First-principles data

N2 Ti2 W1 Zr1 (Amm2)
functional: DFT-r2SCAN
density of states N(E) averaged over approximately EF ± 0.2 eV: 0.518 states/eV per atom
Drude plasma energy ħω_p averaged over directions: 3.660 eV
bulk resistivity × MFP, directional mean: 13.76 10⁻¹⁶ Ω m²

AlRhCu6 (P-6m2)
functional: DFT-r2SCAN
density of states N(E) averaged over approximately EF ± 0.2 eV: 0.349 states/eV per atom

Mo1 O8 Sr2 W1 (I-4)
functional: DFT-PBEsol
ρ: 5.583 g/cm^3
mean nearest-neighbour distance: 1.916 angstrom
a-axis length: 5.405 angstrom
c: 11.87 angstrom
average distance from Mo to its 4 nearest neighbors: 1.778 angstrom
average distance from W to its 4 nearest neighbors: 1.797 angstrom

tetragonal lanthanum dicarbide (I4/mmm)
functional: SevenNet-0 (machine-learned potential)
atomic volume: 17.1 Å^3/atom
lab value: volume = 16.95 Å³/atom (diffraction)

hcp Ag (P63/mmc), -0.5% biaxial strain in the (0001) plane
functional: DFT-r2SCAN
calculated band-gap energy: 0.00 eV
lab value: unstrained Ag (phase not stated): band gap = 0 eV (a metal, no gap)

C1 Hf1 Nb2 (P63/mmc)
functional: PET-MAD-S 1.6 (machine-learned potential)
remark: without LO-TO splitting
top zone-centre optical mode: 592 cm-1

rock-salt CaS (Fm-3m), at 2 GPa
functional: DFT-PBEsol
atomic volume: 21.7 Å^3/atom
lab value: CaS (Fm-3m) at ambient pressure: volume = 23.03 Å³/atom (diffraction)

bismuth oxyselenide (I4/mmm), +2.25% biaxial strain in the (001) plane, other dimensions held
functional: PBE+D4
calculated band-gap energy: 0.22 eV

lithium hexafluoroarsenate (R-3)
functional: DFT-PBEsol
G_VRH: 17.63 GPa
isotropic Young's modulus in the Voigt–Reuss–Hill (VRH) scheme: 40.07 GPa
C11: 35.02 GPa
C12: -1.36 GPa
C13: 14.05 GPa

Sc1 Se2 Tl1 (I4/mcm)
functional: vdW-DF2
atomic volume: 32.1 Å^3/atom

InAl2PAs2 (I-4m2), +1.5% biaxial strain in the (001) plane
functional: B3LYP
calculated band-gap energy: 2.43 eV

A15 V3Co
functional: PW91
atomic volume: 12.6 Å^3/atom